Simulation summary

Nb3C [#63] (fixed V3C cell) was studied in DFT-r2SCAN, where its average DOS within approximately ±0.2 eV of the Fermi level equals 0.424 states/eV per atom. In2AlGaTeSe3 [Cm] was studied in DFT (LDA) (remark: doubtful: it includes the strain energy of another functional's geometry), where its mixing enthalpy with respect to Cm In2AlGaSe4 and Cm In2AlGaTe4 equals 9.224 meV/atom. Ga2SrBa2 [#164] was studied in DFT-r2SCAN, where its out-of-plane (c-axis) ρλ product equals 68.84 10⁻¹⁶ Ω m². Within DFT-PBEsol, BiAl2SbTe4 [#10] (fixed Al2BiAsTe4 cell) is found to have an average DOS within approximately ±0.2 eV of the Fermi level of 0.440 states/eV per atom. TiKF2Br2 [#123] was studied in DFT-r2SCAN (remark: doubtful: the run may have ended in a false, metastable or unconverged electronic or spin state), where its average DOS within approximately ±0.4 eV of the Fermi level equals 0.374 states/eV per atom and its frequency of the highest optical mode at Γ in the computed cell equals 526.6 cm⁻¹. Experimentally, CuAlS2 (I-42d) has a band gap of 3.5 eV (optical absorption and thermoreflectance). chalcopyrite CuAlS2 [I-42d] was studied in WC, where its calculated energy gap equals 1.71 eV. LaSi3Ge2 [#44] was studied in DFT-PBEsol, where its enthalpy of formation equals -0.27 eV atom⁻¹. Mg4SSeTe2 [#8] was studied in DFT-HSE06, where its volume equals 28.8 Å³ per atom.